Volume: theory against experiment

TaClF8 (Pcca). Measurements give 15.48 Å³/atom (diffraction). Calculations give 14.41 Å³/atom with r2SCAN+rVV10.

lautarite Ca(IO3)2 (P21/c). In the lab it is 15.66 Å³/atom (diffraction). Calculations give 15.78 Å³/atom with r²SCAN.

GdIn (P4/mmm). Experiment gives 26.70 Å³/atom (diffraction). Calculations give 26.9 Å³/atom with r²SCAN.

BiCoC3O3 (I41/amd). Measurements give 17.93 Å³/atom (diffraction). Calculations give 16.55 Å³/atom with r2SCAN+rVV10.

Na2B2O4(OH)4·6H2O (P-1). Experiment gives 8.69 Å³/atom (diffraction). Calculations give 8.653 Å³/atom with MACE-MPA-0+D3(BJ) (machine-learned potential), 8.17 Å³/atom with r2SCAN+rVV10 and 8.349 Å³/atom with PBE+D3(BJ).

Na4CaP6O18 (C2/c). Measurements give 12.81 Å³/atom (293 K, diffraction). Calculations give 12.68 Å³/atom with r²SCAN.

C2H14B2N2 (P21/c). Measurements give 8.33 Å³/atom (100 K, diffraction). Calculations give 7.88 Å³/atom with r2SCAN+rVV10.

monoclinic NbO(PO4) (P21/c). Experiment gives 14.10 Å³/atom (diffraction). Calculations give 14.28 Å³/atom with r²SCAN and 14.45 Å³/atom with HSE.

beta-ThCl4. Measurements give 26.98 Å³/atom (diffraction) and 26.88 Å³/atom (diffraction). Calculations give 27.24 Å³/atom with r2SCAN+D3(BJ)-ATM, 28.46 Å³/atom with GGA-PBE, 27.72 Å³/atom with r2SCAN+SOC, 29.56 Å³/atom with CHGNet 0.3.0 (machine-learned potential), 27.72 Å³/atom with r²SCAN, 26.75 Å³/atom with GGA-PBEsol, 27.02 Å³/atom with r2SCAN+rVV10 and 28.22 Å³/atom with MACE-MPA-0 (machine-learned potential).

PdSe2Cl6 (C2/c). In the lab it is 26.91 Å³/atom (diffraction). Calculations give 26.25 Å³/atom with r2SCAN+rVV10.

C6H4INS2 (P212121). Experiment gives 14.65 Å³/atom (295 K, diffraction). Calculations give 14.05 Å³/atom with r2SCAN+rVV10.

Cd(VO)2(PO4)2 (Fdd2). Experiment gives 10.93 Å³/atom (diffraction). Calculations give 11.42 Å³/atom with PBE+U and 10.94 Å³/atom with r2SCAN+U.

BaNd2Mo4O16 (C2/c). Measurements give 14.38 Å³/atom (diffraction). Calculations give 14.53 Å³/atom with r²SCAN.

CuSO4·3H2O (Cc). In the lab it is 8.85 Å³/atom (diffraction) and 8.83 Å³/atom (100 K, diffraction). Calculations give 8.59 Å³/atom with r2SCAN+rVV10, 8.79 Å³/atom with r2SCAN+U, 8.8 Å³/atom with r²SCAN and 8.59 Å³/atom with r2SCAN+U+rVV10.

melilite-type Ca2CoSi2O7. In the lab it is 12.89 Å³/atom (297 K, diffraction) and 12.87 Å³/atom (diffraction). Calculations give 12.79 Å³/atom with r2SCAN+U, 12.88 Å³/atom with HSE, 12.73 Å³/atom with r²SCAN and 13.16 Å³/atom with PBE+U.

C10H10V (P21/c). Experiment gives 9.88 Å³/atom (108 K, diffraction). Calculations give 9.32 Å³/atom with r2SCAN+rVV10.